crystal, symmetry, system, functional, remark, result, observed
Ta2GeTe, "Imm2, orthorhombic", -, TPSS, -, calculated band gap 0.00 eV, -
MgFeO2, "R-3m, rhombohedral", "(0001) biaxial strain, ε = +1.6%", PBEsol, -, strain normal to the (0001) plane -1.268 %, -
BaCaSn2O6, P4/mmm, -, PBE, -, mean electron mass 0.16 electron masses, -
Ni3Cu3Sn2, "Pm, monoclinic", -, PET-OMat-S (machine-learned potential), -, energy of formation -0.08 eV per atom, -
MgSn5O6, "P4mm, tetragonal", -, r2SCAN+D3(BJ), -, energy of formation -1.60 eV per atom, -
Ag3Co3MnO8, "R-3m, rhombohedral", -, r2SCAN, -, largest spin moment on one atom 2.940 μB, -
SiC4, "R3m, rhombohedral", "(0001) biaxial strain, ε = +1%", MEAM (force field), -, volume 7.3 Å³ per atom, -
HgZn2PSb, P4mm, -, LDA, -, volume 22.2 Å³ per atom, -
hexagonal ZnTe, "P6_3mc, hexagonal", "(0001) biaxial strain, ε = +2.4%", PBE, doubtful, mean electronic relative permittivity 9.005, unstrained ZnTe (F-43m): electronic permittivity = 7.28
Zn3SiO5, P4/nmm, -1% biaxial strain in the (001) plane, LDA, -, mean electron mass 0.28 electron masses, -
Be, "P6_3/mmc, hexagonal", -, r2SCAN+rVV10, -, "resistivity times mean free path, ρλ (along c) 25.32 10⁻¹⁶ Ω m²", -
MgCr7O12, "Im-3, cubic", -, r2SCAN, -, net moment 1.00 μB per atom, -